In the lab, HgSe (F-43m) shows a density of 8.266 g/cm³ (tiemannite) and a cohesive energy of 344 kJ/mol, or 1.78 eV per atom (heats of formation). We ran r2SCAN+rVV10 on zinc-blende HgSe and found that its density is 8.00 g cm⁻³, its formation energy with respect to competing phases is 24 meV atom⁻¹, its E_coh is 1.95 eV/atom and its total DOS at the Fermi energy is 0.01 per eV per atom.
When Pr₅Pt₃Au [P6₃/mcm, #193] is calculated with r2SCAN, the density is 10.45 g cm⁻³, the formation energy with respect to competing phases is 138 meV atom⁻¹ and the total DOS at the Fermi energy is 0.75 per eV per atom.
We ran r2SCAN+rVV10 on K₄BaU₃O₁₂ [Im-3m, #229] and found that its bulk elastic modulus is 103 GPa.
We ran PBE on EuAl₂Te₄ [I422, #97] and found that its density is 5.14 g cm⁻³, its formation energy with respect to competing phases is 15 meV atom⁻¹ and its E_coh is 3.44 eV/atom.
When Ag₄MgSnTe₄ [R-3m, #166] is calculated with HSEsol, the average volume per atom is 26.0 Å^3/atom.
When LiScZn₂Ge₂ [P-3m1, #164] is calculated with r2SCAN, the density is 5.54 g cm⁻³, the E_coh is 3.16 eV/atom and the total DOS at the Fermi energy is 0.174 per eV per atom.
We ran r2SCAN on ZnScInS₄ [Imma, #74] and found that its magnetic moment per atom is 0.00 μ_B/atom.
When cubic NaClO4 [F-43m] is calculated with HSE06, the calculated smallest direct band-gap energy E_g,dir is 6.33 eV.
When NaTl₄O₂I [I4/mcm, #140] is calculated with r2SCAN+rVV10, the density is 8.02 g cm⁻³, the formation energy with respect to competing phases is 204 meV atom⁻¹ and the E_coh is 2.89 eV/atom.
When BaBOF3 [Cc] is calculated with r2SCAN, the formation energy from the elements is -3.56 eV/atom.
We ran r2SCAN on Nb₂ReIr [Fm-3m, #225] and found that its magnetic moment per atom is 0.00 μ_B/atom.
We ran DFT (HSE06) on Fe₃TaO₆ [P1, #1] (start: HSE06) and found that its HSE06 starting-point band gap for G0W0 is 1.70 eV.
We ran r2SCAN on Y₃Pt₂ [P4/mbm, #127] and found that its average volume per atom is 23.8 Å^3/atom.
We ran r2SCAN+rVV10 on CsSnVSe₄ [P2₁, #4] and found that its magnetic moment per atom is 0.00 μ_B/atom.
We ran PBE on ZnHf(BO₃)₂ [R3, #146] and found that its average volume per atom is 10.2 Å^3/atom.
We ran r2SCAN on La₃SiTe₆ [P2/m, #10] and found that its average volume per atom is 40.1 Å^3/atom.
When Lu2CS [R-3m] is calculated with r2SCAN, the density is 9.44 g cm⁻³, the formation energy with respect to competing phases is -268 meV atom⁻¹, the E_coh is 6.36 eV/atom and the total DOS at the Fermi energy is 0.024 per eV per atom.
When BiTeI (P3m1) is measured, the optical gap is 0.45 eV (295 K, indirect edge, includes participating phonon energy, absorption edge). When BiTeI [P6₃mc, #186] is calculated with HSE06, the calculated VBM–CBM gap is 1.72 eV.
We ran r2SCANh on LuNbO₄ [P2/c, #13] and found that its calculated smallest direct band-gap energy E_g,dir is 5.03 eV, its density is 7.84 g cm⁻³ and its formation energy with respect to competing phases is -102 meV atom⁻¹.
We ran PBEsol on Tl₂Cu₃InTe₄ [P4₂/mcm, #132] and found that its density is 7.99 g cm⁻³ and its total DOS at the Fermi energy is 0.20 per eV per atom.
When CrVF₄ [P2₁/c, #14] is calculated with r2SCAN+U, the current spin polarization along the optimal direction is 0.0 %, the max. AM spin splitting is 0.00 eV, the mean altermagnetic band splitting is 0.000 eV and the energy by which the lowest altermagnetic ordering is favored over its best non-AM competitor is -4.6 meV per magnetic atom.
When Cs₂KGdI₆ [P2₁/c, #14] is calculated with PBE, the magnetic moment per atom is 0.70 μ_B/atom.
Experiment gives Th3As4 (I-43d) a band gap of 0.43 eV (experimental value quoted from the Gmelin handbook). We ran r2SCAN on Th3P4-type Th₃As₄ and found that its calculated VBM–CBM gap is 0.55 eV.
We ran r2SCAN on Pd₂AgGa [Cmcm, #63] and found that its magnetic moment per atom is 0.00 μ_B/atom.